| Formula | Symmetry | Theory | Remark | Formation enthalpy [eV/atom] | expt. |
|---|---|---|---|---|---|
| C1 Hf1 Si1 W1 | R3m | r2SCAN meta-GGA | - | -0.32 | - |
| SrTeF6 | C2/m | r2SCAN meta-GGA | - | -2.92 | - |
| In2 O3 | Cmcm | r2SCAN meta-GGA | - | -1.71 | In2 O3 (Ia-3): formation enthalpy -925.8 kJ/mol (298 K, Kubaschewski thermochemical tables) |
| Pd6 Ta1 Zn1 | P-6m2 | PET-OMat-S (machine-learned potential) | - | -0.43 | - |
| Au2 Zr1 | Cmmm | r2SCAN meta-GGA | - | -0.58 | - |
| Pt2 S1 Se5 Sn1 | Cm | HSE06+D3(BJ) | doubtful: it includes the strain energy of another functional's geometry | -0.47 | - |
| Ca2 Sn1 Zn1 | Fm-3m | PET-OMat-S (machine-learned potential) | - | -0.52 | - |
| Cu1 Ge4 Se5 | Immm | SevenNet-l3i5 (machine-learned potential) | - | -0.17 | - |
| Mg1 Se2 Zn1 | R3m | r²SCAN+D4 | doubtful: it includes the strain energy of another functional's geometry | -1.15 | - |
| K3Rb2AuO2Te | P-4m2 | HSE06 hybrid DFT | - | -1.05 | - |
| Hg2Be3Se3Te2 | Cm | MACE-MPA-0 (machine-learned potential) | - | -0.38 | - |
| stannite Cu2ZnSiS4 | I-42m | HSE06 hybrid DFT | - | -0.68 | - |
| YCu2O4 | I41/a | vdW-DF2 | doubtful: it includes the strain energy of another functional's geometry | -1.97 | - |
| Au1 H2 Li1 S2 | Pm | r2SCAN meta-GGA | - | -0.39 | - |
| VRuNiPt | Pmmm | AM05 | doubtful: it includes the strain energy of another functional's geometry | -0.31 | - |
| CsCl-type AlFe | - | DFT (PBEsol) | - | -0.36 | formation enthalpy -12.2 kcal/mol (B2) |
| Li7 O6 Ta1 | R3 | r2SCAN meta-GGA | - | -2.43 | - |
| Ag2 Bi4 Mg2 Sr3 | P-3m1 | vdW-DF2 | - | -0.64 | - |
| Ba1 Pt2 Si1 | P6_3/mmc | r2SCAN meta-GGA | - | -0.87 | - |
| Bi2 Nb6 Zn1 | P-62m | r2SCAN meta-GGA | - | 0.12 | - |
| MnCo3 | P4/mmm | DFT-LDA | doubtful: it includes the strain energy of another functional's geometry | 0.18 | - |
| Zr2SnSe6 | P-31m | BEEF-vdW | - | -0.95 | - |
| AgCuIn2Se2Te2 | C2 | DFT-LDA | - | -0.23 | - |
| Al6 O12 Pb4 Te1 | I-43m | r2SCAN meta-GGA | - | -2.55 | - |
| Hf1 Pt1 Sn2 Te8 | P2/m | SCAN | doubtful: it includes the strain energy of another functional's geometry | -0.33 | - |
| Al3 Nb1 Ru4 | I4_1/amd | DFT (PBEsol) | - | -0.65 | - |
| RuFeCoGa | P-42m | DFT-LDA | doubtful: it includes the strain energy of another functional's geometry | -0.12 | - |
| C3 Co1 S6 Ta6 | C2/m | HSE06 hybrid DFT | doubtful: it includes the strain energy of another functional's geometry | -1.01 | - |
| Br4 Hg1 Na2 | Cmmm | HSE06 hybrid DFT | doubtful: it includes the strain energy of another functional's geometry | -1.25 | - |
| Au3 Bi1 Se4 | I-42m | vdW-DF-cx | doubtful: it includes the strain energy of another functional's geometry | 0.22 | - |
| N4 Ru2 Ti1 V1 | P3m1 | PET-OMat-S (machine-learned potential) | - | -0.37 | - |
| Ca2 Li1 Pt2 | Immm | r²SCAN+SOC | - | -0.85 | - |